First-principles data

BEEF-vdW predicts that TiPd2Ag4 [#12] has a mean atomic volume of 17.3 Å^3/atom. MACE-MPA-0 (machine-learned potential) gives Co4PtNi [#187] a lowest optical phonon frequency at Γ (imaginary shown as negative) of 60.64 cm⁻¹. rVV10 predicts that C14H14N4O6 [#2] has a mean atomic volume of 8.8 Å^3/atom. When C14H14N4O6 (P-1) is measured, the volume is 8.87 Å³/atom (100 K, diffraction). r2SCAN+D3(BJ) gives C10H5ClF2As2OS [#2] (remark: doubtful: this method may have relaxed the cell to another structure than the given one) a calculated direct gap Eg,dir of 2.124 eV. DFT (r2SCAN) gives KYNi6O8 [#148] a largest single-site spin moment (m_max) of 0.090 μ_B. r2SCAN+rVV10 predicts that Se [R-3] (at 1.5 GPa) has an average electron effective mass of 0.32 m₀. MACE-MPA-0 (machine-learned potential) gives TaNbZr2Ti4As4 [#38] (remark: without LO-TO splitting) a maximum zone-center phonon frequency (no LO-TO splitting) of 320 cm⁻¹. hybrid DFT (HSE06) predicts that Fe3CoMn2 [C2/m] (+0.8% biaxial strain in the (001) plane) has a total magnetic moment per atom of 2.90 Bohr magnetons per atom. DFT (r2SCAN) gives InGa4Al2P7 [#160] a mean atomic volume of 21.1 Å^3/atom. hybrid DFT (HSE06) predicts that MgVO3 [#63] (+0.8% biaxial strain parallel to (100)) has a total magnetic moment per atom of 0.20 Bohr magnetons per atom. DFT (r2SCAN) gives HfPd [#129] (-3% biaxial strain parallel to (110)) a calculated electronic band gap of 0.00 eV. DFT (r2SCAN) gives Ti4NiRh [#123] (-2% biaxial strain parallel to (001)) an out-of-plane strain ε⊥ for the (001) orientation of 2.488 %.